* caesium peroxide(0 1 0) slab (Immm, #71), 6.4 Å thick: r²SCAN ionization energy 2.4 eV
* FeCoPd (I4mm), (100) surface, 5.8 Å film: GGA-PBE electronic DOS in a window of about ±0.2 eV centered on the Fermi energy 0.836 states/eV per atom, spin polarization near the Fermi level -61.91 %, largest single-site spin moment (m_max) 2.976 μ_B
* MgZn2O3 (P3m1, #156), nickel-for-zinc substitution (NiZn) (site 1 of 4), site fraction 1/12: GGA-PBEsol (remark: doubtful: the moment doesn't fit the electron count, so bands are partly filled on this k-mesh) total magnetization of the cell 2.126 μ_B, largest single-site spin moment (m_max) 1.555 μ_B
* titanium(IV) oxide(B), (1 1 0) slab, 7.1 Å thick: GGA-PBEsol calculated energy band gap 2.8 eV; vs lab value: TiO2 (TiO2 (B), C2/m): band gap 3.0 eV (n-type)
* Ti3MnO8 (P63mc): GGA-PBE calculated max. energy gap near E_F 1.775 eV, calculated HOMO-LUMO energy gap ΔE_HL 1.775 eV
* δ-hafnium(III) nitride, neutral hafnium vacancy (VHf), supercell size: 32 atoms: GGA-PBE average nearest-neighbor outward relaxation at the defect site 0.056 Å, largest displacement of a host atom 0.056 Å
* yttrium monoaluminate (R-3c, #167): LDA cell volume per atom 10 Å³/atom; vs lab value: YAlO3 (P63/mmc): volume 12.34 Å³/atom (diffraction)
* Ti2N2ClBr (Pmm2), sheet, 2 layers: PBE+D3(BJ) (remark: doubtful: the gap is so narrow that the bands may be inverted) directionally averaged hole effective mass (harmonic mean) 0.198 m0
* AlB2P3(1 1 0) slab (Cmc21, #36), 5.2 Å thick: r2SCAN+D4 ionization energy 5.7 eV
* TiMoAl6 (C2/m, #12): r²SCAN a-axis lattice constant 9.234 Å, b-axis lattice constant 3.776 Å, unit-cell edge length c 7.627 Å
* AgBiOCl2 (Cmcm, #63), 2D form, 2L: rev-vdW-DF2 (remark: doubtful: the cells may differ in a second way, such as a distortion that only some of them made, so their differences needn't come from the stated change) calculated lowest direct bandgap 1.187 eV
* PdNi4 (C2/m), (100) surface, 10.8 Å film: LDA (remark: doubtful: it includes the strain energy of another functional's geometry) surface energy per unit area 2.8 J m-2
* RuCuAl2 (Cmme), (110) surface, 4.3 Å film: GGA-PBEsol surface energy per unit area 1.8 J m-2
* GeSb2Te4 (R3m), sheet, 1 layer: r2SCAN+rVV10 (remark: doubtful) ionization energy 5.3 eV
* Nb2WMo2(0 1 0) slab (Fmm2, #42), 9.1 Å thick: GGA-PBE average nearest-neighbor distance 2.723 Å, separation of the film's two opposite outermost atomic planes 6.912 Å, closest atom–atom distance 2.674 Å
* Ca3Ag (Pm-3m, #221): PW91 heat of formation -0.1 eV/atom
* InGaS3(11-20) slab (R3c, #161), 9.5 Å thick: GGA-PBEsol ionization energy 6.5 eV
* theta-Al2Cu (I4/mcm, #140): r²SCAN electronic DOS in a window of about ±0.4 eV centered on the Fermi energy 0.319 states/eV per atom
* rock-salt calcium monotelluride: r²SCAN calculated energy band gap 1.8 eV; vs lab value: optical gap 4.1 eV
* antifluorite dimagnesium stannide(1 1 1) slab, 11.7 Å thick: GGA-PBEsol ionization energy 3.4 eV
* TiMo2TaS8 (Pmm2, #25): LDA electronic DOS in a window of about ±0.4 eV centered on the Fermi energy 0.507 states/eV per atom
* Ir2P (Fm-3m), Te substituting for P, 1 in 8: optB88-vdW electronic DOS in a window of about ±0.4 eV centered on the Fermi energy 0.298 states/eV per atom
* MgCdSSe (P3m1, #156), neutral magnesium vacancy (VMg), supercell size: 36 atoms: r²SCAN average nearest-neighbor outward relaxation at the defect site 0.034 Å, largest displacement of a host atom 0.262 Å
* Lu2Pd2In(1 0 0) slab (P4/mbm, #127), 11.3 Å thick: PET-OMat-S (machine-learned potential) surface energy per unit area 1.2 J m-2